MACE-MPA-0 (machine-learned potential) gives KBiRu2O6 in P4/mmm a minimum optical phonon frequency ω_min at the Γ point (imaginary modes negative) of -113.5 cm^-1.

PBE gives Ta2Nb2CN3 in P-6m2 ((0001) biaxial strain, ε = +1.6%) a strain perpendicular to the (0001) plane of -1.743 %.

GW (G0W0 from PBEsol) gives BiScO3 in R3c ((0001) biaxial strain, ε = -1.5%) a computed band gap of 4.03 eV.

SCAN predicts that Pb2HfTiO6 in R3m has a reciprocal of the direction-averaged inverse hole effective mass of 0.631 m₀.

PBEsol gives Nb3AsP2 in Cm (Cm site ordering, fraction of unlike pairs = 50%) an energy measured from that of the Cm ordering with an unlike-pair fraction of 42% of -1.140 meV/atom.

PBEsol predicts that TaWN2 in Cm ((001) biaxial strain, ε = -0.8%) has a volume per atom of 11.9 Å3/atom.

r2SCAN gives ordered Hg0.5Zn0.5Se in P3m1 an enthalpy of formation of -0.51 eV atom⁻¹.

rSCAN gives MoNi in P4/mmm ((001) plane strained biaxially by +1.6%, remaining dimensions unchanged) an average DOS within approximately ±0.2 eV of the Fermi level of 0.987 states/eV per atom and an average electron speed at the Fermi level of 4.020 10⁵ m/s.

r2SCAN+rVV10 gives Co2NiCu in I4/mmm an average DOS within approximately ±0.2 eV of the Fermi level of 0.923 states/eV per atom, an average electron speed at the Fermi level of 3.290 10⁵ m/s, a spin polarization ratio near the Fermi energy of -69.74 % and a highest spin magnetic moment among all atomic sites of 1.898 μB.

SevenNet-l3i5 (machine-learned potential) gives Pb3Sc2O5F2 in I4/mmm (remark: without LO-TO splitting) a highest phonon wavenumber at q = 0 (without LO–TO splitting) of 633 cm^-1.

LDA predicts that Sn3As4 in P63/m has an enthalpy of formation of 0.21 eV atom⁻¹.

PBEsol+SOC gives a sheet of ordered W0.5Mo0.5SSe an E_vac − E_CBM of 4.04 eV.

PBEsol gives LaPd3N2I2 in Cc a volume per atom of 22.7 Å3/atom.

LDA predicts that SiC in Cm has a volume per atom of 10.2 Å3/atom. In the lab, SiC (R3m) shows a volume of 10.33 Å³/atom (diffraction).

PBEsol predicts that Li3LaBi2 in P-3m1 ((0001) biaxial strain, ε = -1%) has a strain perpendicular to the (0001) plane of 0.544 %.

PBE gives ordered Mg0.75Zn0.25O in R-3m a lattice parameter a of 3.025 angstrom, a cell parameter along the c axis of 29.57 angstrom, a density of 4.301 g/cc, a mean nearest-neighbour distance of 2.129 angstrom, a minimum distance from O to its nearest neighbors of 2.117 angstrom and a d_max from O to its first coordination shell of 2.165 angstrom.